Computed values

tetragonal Al2Cu2NiPtTi2 in P-4m2 was studied in SevenNet-l3i5 (machine-learned potential), where its formation enthalpy equals -0.61 eV/atom. M-carbon (C) was studied in GW (G0W0@PBE), where its calculated minimum direct energy gap equals 5.923 eV. Experimentally, C (diamond) has a smallest direct gap of 7.3 eV (E0' transition). Within CHGNet 0.3.0 (machine-learned potential), BaCu2O2 in I41/amd (+3% biaxial strain in the (001) plane, other dimensions held) is found to have a strain energy of 10.75 meV/atom and a mean in-plane stress (negative in compression) of 3.063 GPa. hexagonal SnFe3 in P63/mmc (-0.5% biaxial strain in the (10-10) plane) was studied in PBEsol, where its volume equals 13.1 Å³/atom. In experiments on unstrained SnFe3 (P63/mmc), the volume is 13.98 Å³/atom (diffraction). Within LDA, rhombohedral ordered Ge0.5Si0.5C in R3m (at 4.5 GPa) is found to have a mean density of states in a window of roughly ±0.2 eV centred on EF of 0.172 states/eV per atom. Within PBEsol, KMnCl3 in Pm-3m (-2% biaxial strain in the (111) plane) is found to have a maximum local spin moment of 4.137 Bohr magnetons, a strain energy of 4.811 meV/atom and a mean in-plane stress (negative in compression) of -1.340 GPa. As measured, unstrained KMnCl3 (β, Pnma) has an ordered moment of 3.78 μB (for Mn, spiral magnetic structure). monoclinic Bi2CdO6 in C2/m was studied in PBEsol, where its volume equals 12.9 Å³/atom. In experiments on Bi2CdO6 (P321), the volume is 13.93 Å³/atom (diffraction). hexagonal germanium monoselenide (GeSe) in P63/mmc was studied in r2SCAN+rVV10, where its mean density of states in a window of roughly ±0.2 eV centred on EF equals 0.153 states/eV per atom, its Fermi-surface average of vF equals 6.173 10⁵ m/s and its total energy with respect to the Pmma structure equals 103.5 meV/atom. tetragonal BiTi2YO6 in I4mm was studied in r²SCAN, where its volume equals 15.7 Å³/atom. Within MACE-MPA-0 (machine-learned potential), YSc3InN5 in Imm2 is found to have a volume of 12.5 Å³/atom. Within r²SCAN, Ag7Au2 in I4/mmm is found to have a theoretical density of 12.22 g/cm³, an average distance from each atom to its closest neighbor of 2.883 Å, a cell parameter a of 2.883 Å, a lattice constant c of 37.57 Å and an average distance from the Au site to its 12 nearest neighbors of 2.911 Å. hexagonal ordered Cd0.5Zn0.5S0.5Se0.5 in P63mc was studied in BEEF-vdW, where its formation enthalpy equals -0.71 eV/atom. Within BEEF-vdW, orthorhombic ordered Hf3Al0.5Ga0.5N in Amm2 (+0.8% uniaxial strain along [001]) is found to have a volume of 16.7 Å³/atom. Within PBEsol, Li4Hf2Se5S in Pm is found to have an average distance from the Li site to its first coordination shell of 2.916 Å. monoclinic Pt2IrSi4 in C2/m was studied in r²SCAN, where its formation enthalpy equals -0.57 eV/atom. rhombohedral CuSc5Se6S2 in R3m was studied in HSE06, where its calculated energy band gap equals 2.00 eV. Within HSE06+D3, C8H6ClN in P-1 is found to have a calculated minimum direct energy gap of 4.669 eV. Within rev-vdW-DF2, trigonal ZrWSTe3 in P3m1 (remark: doubtful) is found to have a mean density of states in a window of roughly ±0.2 eV centred on EF of 0.376 states/eV per atom. Within r2SCAN+D4, hexagonal carbon disulphide (CS2) in P63/mmc (at 1.5 GPa) (remark: doubtful: it includes the strain energy of another functional's geometry) is found to have an enthalpy difference with respect to the Pnma structure of 1475 meV/atom. hexagonal Hf2CSe in P63/mmc was studied in OFR2, where its calculated energy band gap equals 0.00 eV. zircon-type lutetium orthovanadate (-1% uniaxial strain along [110]) was studied in r²SCAN, where its mean lateral strain ε_lat equals 0.414 %. Within LDA, tetragonal AgPdK5O2 in P4/mmm (+2% uniaxial strain along [001], other dimensions held) (remark: doubtful: the gap is so narrow that the bands may be crossed or inverted) is found to have a calculated energy band gap of 0.05 eV. Within HISS, tetragonal Ni2AuCuCo in P4mm (+1.6% biaxial strain in the (001) plane, other dimensions held) is found to have a net magnetization of 0.75 Bohr magnetons per atom. Within SG4, tetragonal Al2Pt2Lu in P4/nmm (+2% uniaxial strain along [110]) is found to have a mean density of states in a window of roughly ±0.2 eV centred on EF of 0.470 states/eV per atom, a strain energy of 3.270 meV/atom and a uniaxial normal stress (compression negative) of 2.714 GPa. Mg2ScMoO6 in C2/m was studied in PBEsol, where its reflectance at 589 nm equals 17.99 %, its RI at 589 nm equals 2.473, its optical constant k at λ = 589 nm equals 0.013, its RI at 193 nm equals 2.086 and its optical constant k at λ = 193 nm equals 0.939. Within PBEsol, NaAg2PS4 in I-42m is found to have a formation enthalpy of -0.44 eV/atom. orthorhombic BaSe2Mo2O11 in Cmc21 (+2.25% biaxial strain in the (010) plane) was studied in HSE06@PBE, where its calculated minimum direct energy gap equals 4.235 eV. trigonal Ni12V2Si7 in P-3 was studied in PBEsol, where its calculated energy band gap equals 0.00 eV. triclinic GaPdBr6 in P-1 was studied in PBEsol, where its mean density of states in a window of roughly ±0.2 eV centred on EF equals 0.596 states/eV per atom. Within PBEsol, tetragonal W3V4 in I4/mmm is found to have a mean density of states in a window of roughly ±0.2 eV centred on EF of 1.006 states/eV per atom. Within PBEsol, triclinic ordered AgInSe1.25S0.75 in P1 (+1% biaxial strain in the (001) plane) (remark: doubtful: the gap is so narrow that the bands may be crossed or inverted) is found to have a calculated energy band gap of 0.13 eV. Within r2SCAN+D3(BJ)-ATM, triclinic C8H12O4 in P-1 (at 4 GPa) is found to have a calculated minimum direct energy gap of 3.580 eV.